Computed values

Ni2GeSi (010) surface (Pmc21), film thickness 5.7 Å
functional: PBE
surface formation energy: 1.86 J m⁻²

FeCo7 (P-6m2)
functional: r2SCAN
DOS near EF (about ±0.4 eV): 0.895 states/eV per atom
spin polarization near the Fermi level: -72.96 %
maximum local spin moment: 2.765 Bohr magnetons

LiCoO2 (P4/mmm)
functional: optB88-vdW
DOS near EF (about ±0.4 eV): 0.705 states/eV per atom
spin polarization near the Fermi level: -54.40 %
maximum local spin moment: 1.807 Bohr magnetons

rock-salt ScAs
functional: PBEsol
unit-cell parameter a: 5.411 Å
measured: a = 5.464 Å (rock salt (NaCl-type), 300 K, powder XRD)

TaAs (I41md), (100) surface, 3.4 Å film
functional: PBE
remark: doubtful: it includes the strain energy of another functional's geometry
surface formation energy: 1.61 J m⁻²

Ta2NbC3 (10-10) surface (P-3m1), film thickness 10.8 Å
functional: LDA
surface formation energy: 3.90 J m⁻²

W4Re (R-3m), (0001) surface, 4.5 Å film
functional: PBE
work function: 3.91 eV

In2AlGaO6 (R3)
functional: PBEsol
remark: doubtful
mh* (harmonic average over directions): 1.849 m_0

Te5Se (C2), Cl replacing Se, 1 of 6 replaced
functional: rev-vdW-DF2
remark: doubtful: it includes the strain energy of another functional's geometry
substitution energy: -0.43 eV

AlBN2 (R3m)
functional: PET-MAD-S 1.6 (machine-learned potential)
volume per atom: 8.2 Å^3/atom

FeNiTlS2 (I-4m2)
functional: PBEsol
remark: not the ground state
formation energy per atom: -0.41 eV/atom

TaNbSb2 (Imm2), Se replacing Sb (next to 4 Nb and 2 Ta), dopant: Se, 25%
functional: LAK
calculated E_gap (HOMO-LUMO): 0.000 eV

TlVO3 (010) surface (Pbcm), film thickness 16.4 Å
functional: PBEsol
ionization potential (IP): 6.92 eV

In2S3 (R-3m), nanosheet, layer number N = 1
functional: r2SCAN+D4
ionization potential (IP): 7.21 eV

AlB2-type TaB2, neutral interstitial H, +0.75% biaxial (0001) strain, 24-atom supercell, B-rich conditions
functional: MACE-MPA-0 (machine-learned potential)
E_f: 1.43 eV

PtS (P42/mmc)
functional: HSE06
calculated band gap: 1.48 eV
measured: band gap = 0.64 eV (tetragonal, B17, polycrystal, thermal gap, p-type)

K2BrI (P4/mmm), Se replacing Br, 1 of 8 replaced
functional: PBE
calculated width of the largest electronic gap close to EF: 2.470 eV
calculated E_gap (HOMO-LUMO): 0.555 eV

NiSi2 (Fm-3m), neutral Si vacancy, 24-atom cell
functional: PBEsol
DOS near EF (about ±0.4 eV): 0.275 states/eV per atom

MoAl5 (P6322), neutral Mo vacancy, 48-atom cell, Al-rich
functional: r2SCAN
E_f: 1.70 eV

AgCuS (100) surface (Cmcm), film thickness 5.8 Å
functional: PBEsol
calculated band gap: 1.62 eV
measured: bulk AgCuS (room-temperature orthorhombic (beta), Cmc21): band gap = 0.9 eV (optical diffuse reflectance)

zinc-blende GaP (110) surface, film thickness 9.6 Å
functional: PBEsol
ionization potential (IP): 5.32 eV
measured: ionisation energy = 5.95 eV ((110) face)

NiZnAs2Te2 (100) surface (Pmn21), film thickness 8.7 Å
functional: PBE
DOS near EF (about ±0.2 eV): 0.243 states/eV per atom

Li4H3O3Br (P21/m), Co substituting for Li (site 1 of 3), 12.5% Co
functional: PBE
unit-cell parameter a: 5.397 Å
b-axis lattice constant: 7.665 Å
c: 6.583 Å
avg. dopant–NN distance (3 neighbors): 2.148 Å
ΔV/V (per-atom volumes): -0.067 %

La, (0001)-oriented film, ~9 Å thick, outermost La replaced by Y
functional: r2SCAN
work function: 3.34 eV